DFT results

Compound  Symmetry  Case  Theory  V/N [Å^3/atom]  experiment
Cs2AlF5  P4/mmm  -  PET-MAD-S 1.6 (machine-learned potential)  21  Cs2AlF5 (Pmn21): volume 19.29 Å³/atom (295 K, diffraction)
A15 Cr3Pt  Pm-3n  at 4.5 GPa  HSE06  12  Cr3Pt (Pm-3n) at ambient pressure: volume 13.08 Å³/atom (diffraction)
Cs2Ag2Cd2Te3Se  C2  -  optB88-vdW  34  -
As2BaO8Pt  C2/m  -  SevenNet-l3i5+D3(BJ) (machine-learned potential)  15  -
CSi5Y8  I-4  -  rMS-RPBEl  24  -
hcp Fe  -  -  HSE06  10  Fe (Im-3m): volume 11.84 Å³/atom (diffraction)
ordered Hf0.5Ti0.5Si2  C2/m  -  SG4  15  -
Ag2S2Se2SiZn  Fmm2  -  r²SCAN+SOC  22  -
pyrochlore Lu2Ti2O7  Fd-3m  -  r²SCAN+rVV10+SOC  11  -
LiLa2NbO6  P21/c  +1% biaxial strain in the (001) plane  r²SCAN+D3(BJ)  13  -
CsK2O4P  I-42m  at 5 GPa  LDA  16  -
In2PbI6  R3  -  PBEsol  40  -
AuBaGe3  I4mm  -  SevenNet-l3i5 (machine-learned potential)  24  -
CaSnTe2  P4/mmm  -  r²SCAN  33  -
Ag2HfLiNaS4  P-42m  -1% biaxial strain in the (001) plane  rev-vdW-DF2  25  -
PdPt  P-6m2  -  AM05  15  -
AgSnGaF6  P312  -2% biaxial strain in the (11-20) plane  SevenNet-0 (machine-learned potential)  16  -
BaIrO6Rh  P312  -  PBEsol  15  -
BaBi2O6Zr  R-3  -  SCAN+rVV10  17  -
Ge2IrLaPt  I-4m2  -  HSE06  19  -
ordered Si0.25Ge0.75O2  P-4  -1.2% biaxial strain in the (001) plane  MACE-MPA-0 (machine-learned potential)  16  -
MoP4Ta2Ti  Pmm2  -  MACE-MPA-0 (machine-learned potential)  15  -
BaCa2Sn2Sr  Pmn21  -  r²SCAN  37  -
AlAsIn2P2  P3m1  -3% biaxial strain in the (0001) plane  GFN1-xTB (tight binding)  24  -